Calculated properties

- C2 Ge1 Si1 (R3m), biaxially strained by +2.4% in the (0001) plane: PET-MAD-S 1.6 (machine-learned potential) energy difference ΔE with respect to the unstrained lattice 17.58 meV atom⁻¹, mean in-plane normal stress in the tension-positive convention 9.730 GPa
- Cu2 La1 (P6/mmm), uniaxial strain ∥ [0001]: +2.4%: DFT-PBEsol N(E) within ~0.2 eV of EF 0.598 states/eV per atom, mean magnitude of the group velocity on the Fermi surface 5.490 10⁵ m/s, directionally averaged bare plasma frequency 5.212 eV, ωp (basal plane) 5.634 eV, intraband plasma frequency ωp (E ∥ c) 4.244 eV, direction-averaged resistivity scaling figure of merit (ρ0λ) 11.10 10⁻¹⁶ Ω m²
- TaW2 (I4/mmm): DFT-r2SCAN (remark: without LO-TO splitting) top zone-centre optical mode 213 cm^-1
- C1 Li1 (Immm), biaxially strained by +1.6% in the (001) plane: WC energy difference ΔE with respect to the unstrained lattice 2.290 meV atom⁻¹, mean in-plane normal stress in the tension-positive convention 1.937 GPa
- 2H-CuGaO2 (P6_3/mmc): DFT-r2SCAN (remark: doubtful: it includes the strain energy of another functional's geometry) formation energy from the elements -1.5 eV/atom
- Ge1 La1 Si1 (P6_3/mmc): DFT-PBEsol crystallographic density Dx 5.997 g cm⁻³, average nearest-neighbor distance ⟨dNN⟩ 2.718 Å, lattice parameter along the a axis 4.254 Å, c lattice constant 8.466 Å, mean Ge-site bond distance (CN = 3) 2.456 Å
- Mg1 O2 Zn1 (P-4m2), biaxially strained by +0.8% in the (100) plane: PET-OMat-S+D3(BJ) (machine-learned potential) average volume per atom 12 Å3/atom
- Ir3 Mo1 (P6_3/mmc): DFT-PBEsol calculated band gap 0.0 eV
- NaCl-type SrSe: HSE06@PBE calculated band gap 3.1 eV [measured: optical gap 3.73 eV (NaCl type, 300 K, absorption edge)]
- Al1 Ga3 P4 (P-43m), at the lattice parameters of Ga3AlAs4: HSE06@PBE calculated minimum direct band gap 1.941 eV
- CaCS3 (R-3c): DFT-PBEsol crystallographic density Dx 2.218 g cm⁻³, average nearest-neighbor distance ⟨dNN⟩ 1.928 Å, lattice parameter along the a axis 6.146 Å, c lattice constant 20.36 Å, mean distance between the S site and its first-shell neighbors 1.707 Å
- Mg1 Te2 (Pa-3), at the lattice parameters of RuTe2: DFT-PBEsol average nearest-neighbor distance ⟨dNN⟩ 2.650 Å, mean Mg-site bond distance (CN = 6) 2.650 Å
- cubic SrF2 (Fm-3m), -2.4% biaxial strain in the (001) plane, other dimensions held: DFT (LDA) energy difference ΔE with respect to the unstrained lattice 11.35 meV atom⁻¹, mean in-plane normal stress in the tension-positive convention -5.251 GPa
- AlB2-type TiB2 (P6/mmm): DFT-PBEsol crystallographic density Dx 4.594 g cm⁻³, average nearest-neighbor distance ⟨dNN⟩ 1.948 Å, lattice parameter along the a axis 3.017 Å, c lattice constant 3.185 Å, mean Ti-site bond distance (CN = 12) 2.360 Å [measured: density 4.5 g/cm³ (pore-free), a = 3.025, c = 3.226 Å (X-ray powder diffraction)]
- In1 N2 Sc1 (R-3m), +2.4% biaxial strain parallel to (10-10), zero out-of-plane strain: DFT-PBE calculated minimum direct band gap 2.071 eV
- Na1 Se2 Tl1 (R-3m): r²SCAN0 calculated minimum direct band gap 1.764 eV
- rock-salt PbSe (Fm-3m), P = 6 GPa: PET-OMAD-S (machine-learned potential) (remark: without LO-TO splitting) top zone-centre optical mode 91 cm^-1 [measured: PbSe (Fm-3m) at ambient pressure: zone-centre TO phonon 44 cm⁻¹ (300 K)]
- Nb1 W1 (Pm-3m), at the lattice parameters of WMo: DFT-r2SCAN N(E) within ~0.2 eV of EF 0.518 states/eV per atom, mean magnitude of the group velocity on the Fermi surface 9.102 10⁵ m/s
- anatase (TiO2), biaxially strained by +1% in the (001) plane: DFT-PBE average volume per atom 12 Å3/atom [measured: unstrained TiO2 (I41/amd): volume 12.01 Å³/atom (diffraction)]
- CaRu2As2 (I4/mmm): DFT-PBEsol bulk elastic modulus 115 GPa
- zinc-blende GaP (F-43m), at 0.5 GPa: MS2 average volume per atom 21 Å3/atom [measured: GaP (F-43m) at ambient pressure: volume 20.24 Å³/atom (diffraction)]
- rock-salt ZrC (Fm-3m), +1.5% biaxial strain in the (001) plane: PBEsol+SOC N(E) within ~0.2 eV of EF 0.151 states/eV per atom, mean magnitude of the group velocity on the Fermi surface 5.355 10⁵ m/s
- ZrSiC2 (P3m1): DFT-PBEsol (remark: without LO-TO splitting) top zone-centre optical mode 766 cm^-1
- fluorite-type AuGa2, +2.4% [001] uniaxial strain, lateral dimensions fixed: DFT-PBEsol resistivity ρ at 300 K 10 micro-ohm cm [measured: unstrained AuGa2 (Fm-3m): resistivity 12.9 μΩ cm (293 K, quoted from Jan and Pearson)]
- Ge2 Sr1 Zn2 (I4/mmm): DFT-PBEsol crystallographic density Dx 6.079 g cm⁻³, average nearest-neighbor distance ⟨dNN⟩ 2.702 Å, lattice parameter along the a axis 4.353 Å, c lattice constant 10.48 Å, mean Zn-site bond distance (CN = 4) 2.565 Å [measured: a = 4.37, c = 10.61 Å]
- N3 Nb2 V1 (P-6m2): DFT (LDA) N(E) within ~0.2 eV of EF 0.151 states/eV per atom
- Ge2 Ta1 Ti1 (P4mm), at the lattice parameters of TiMoGe2: DFT-PBEsol ρab (phonon-limited, 300 K) 10.10 micro-ohm cm, phonon-limited resistivity along the c axis at 300 K 28.44 micro-ohm cm, electron-phonon coupling parameter 0.365, electronic mean free path ℓ at 300 K 7.766 nm
- RuNi (R-3m): DFT-r2SCAN ρλ perpendicular to the c-axis 4.565 10⁻¹⁶ Ω m², bulk resistivity × MFP, c direction 5.019 10⁻¹⁶ Ω m²
- F1 Li1: PET-OMAD-S (machine-learned potential) Hill-averaged shear modulus GH 56.23 GPa, Hill-averaged Young's modulus 138.4 GPa, elastic constant C11 143.2 GPa, elastic constant C12 56.66 GPa, elastic constant C44 67.00 GPa, νH 0.230 [measured: shear modulus 46 GPa (polycrystal, 298 K), Young's modulus 110 GPa, C11 111 GPa (cubic, single crystal, 298 K), C12 42 GPa (300 K), C44 63.5 GPa (NaCl structure, single crystal, 298 K, adiabatic, ultrasonic), Poisson's ratio 0.214]
- Ag1 Al4 (I4/m): EAM (force field) average volume per atom 17 Å3/atom
- 1T-PdTe2: WC N(E) within ~0.2 eV of EF 0.500 states/eV per atom, mean magnitude of the group velocity on the Fermi surface 6.778 10⁵ m/s
- D022 TiAl3 (I4/mmm), P = 3 GPa: DFT-PBE (remark: without LO-TO splitting) top zone-centre optical mode 357 cm^-1